Calculated properties

We ran PET-MAD-S 1.6 (machine-learned potential) on Y₂Sc₄InN₇ (R3m, #160) and found that its lowest optical phonon at the zone centre (negative if imaginary) is 76.60 cm⁻¹.
We ran DFT-LDA on PtFe (Pm3̄m, #221) (keeping the CoFe lattice) and found that its density of states within about 0.2 eV of the Fermi level is 1.357 states/eV per atom, its mean Fermi velocity is 3.765 10⁵ m/s, its spin polarisation near the Fermi level is -32.86 % and its largest spin moment on one atom is 1.664 μB. In the lab, unstrained PtFe (CuAuI type, P4/mmm) shows an ordered moment of 2.8 μB (for Fe, 300 K, atomically ordered).
We ran rev-vdW-DF2 on ordered Ge₁.₅Si₁.₅N₄ (P6̄, #174) and found that its theoretical band gap is 3.10 eV.
When ordered Cs₀.₅Li₁.₅S (P3̄m1, #164) is calculated with r²SCAN, the hole mass (harmonic mean over directions) is 2.524 m_e.
We ran mBJ on HgZnSiSe₂S₂ (P4̄, #81) and found that its hole mass (harmonic mean over directions) is 0.646 m_e.
When Nb₃TiO₈ (C2/m, #12) (-4.5% biaxial (001) strain at constant perpendicular cell length) is calculated with MACE-MPA-0 (machine-learned potential), the energy relative to the unstrained cell is 70.61 meV/atom and the mean in-plane stress, positive in tension is -21.25 GPa.
When Cs₂NaLaCl₆ (P4/mmm, #123) (P4/mmm configuration, 33% heteroatomic pairs) is calculated with vdW-DF-cx, the energy relative to the Fm-3m order is 66.93 meV/atom.
We ran GGA-PBE on TlMnLaMoO6 (F-43m) and found that its density of states within about 0.2 eV of the Fermi level is 0.376 states/eV per atom, its spin polarisation near the Fermi level is -2.81 % and its largest spin moment on one atom is 3.511 μB.
When Ba2Cd2BiAsF2 (P4mm) (-0.5% biaxial strain in the (001) plane) is calculated with r²SCAN, the theoretical band gap is 0.83 eV.
We ran revPBE on CrWN2 (P-6m2) (remark: doubtful) and found that its largest spin moment on one atom is 1.017 μB.
We ran GGA-PBEsol on Ga2AlSb3 (Imm2) (-3% uniaxial strain along [100]) and found that its volume is 28.4 Å³ per atom.
When BaMnSb₂ (I4/mmm, #139) is calculated with PET-OMat-S (machine-learned potential), the volume is 30.5 Å³ per atom. Experiment gives it a volume of 31.22 Å³/atom (diffraction).